CdNa₂GeSe₃S in Cm by DFT (r2SCAN) -> low-frequency dielectric constant 14.4
AlInN₂ in P3m1, +1% (112̄0) biaxial strain by GW (G0W0@r2SCAN) -> calculated band gap E_g 2.00 eV [measured: Al0.5In0.5N (alloy, wurtzite, P63mc): optical gap = 2.56 eV (film, sputtered on sapphire, degenerate n-type 10^20-10^21 cm-3, Burstein-Moss shifted)]
Pd2AlGaTe8 in P-1 by DFT (PBEsol) -> Ga–neighbour distance averaged over the 6 closest atoms 2.797 Å
Rh₃Ta in P6₃/mmc by MACE-MPA-0 (machine-learned potential) -> mean atomic volume 14.8 Å3/atom [measured: Rh3Ta (Pm-3m): volume = 14.38 Å³/atom (diffraction)]
GaPtCr₄S₈ in F4̄3m by HSE12s -> mean atomic volume 17.9 Å3/atom
TaLi₃Se₂Te₂ in Cmm2 by MACE-MPA-0 (machine-learned potential) -> bulk modulus B 14 GPa
SnW₂S₃Se₃ in Cm by TASK -> calculated min. direct gap 0.696 eV
Pb₅SnSi₄Ge₂ in Cm by DFT (r2SCAN) -> Sn–neighbour distance averaged over the 4 closest atoms 2.798 Å, Pb–neighbour distance averaged over the 4 closest atoms 2.778 Å
Zn3S2Se in R3m, +3% biaxial strain in the (0001) plane by PBEsol+U -> calculated band gap E_g 1.87 eV
In₂AgCuSe₂Te₂ in P1 by TPSSh -> calculated band gap E_g 0.62 eV
LuAgSeTe in R-3m by hybrid DFT (HSE06) -> mean atomic volume 26.6 Å3/atom
BeHg₄Se₄Te in Imm2 by hybrid DFT (HSE06) -> calculated band gap E_g 0.20 eV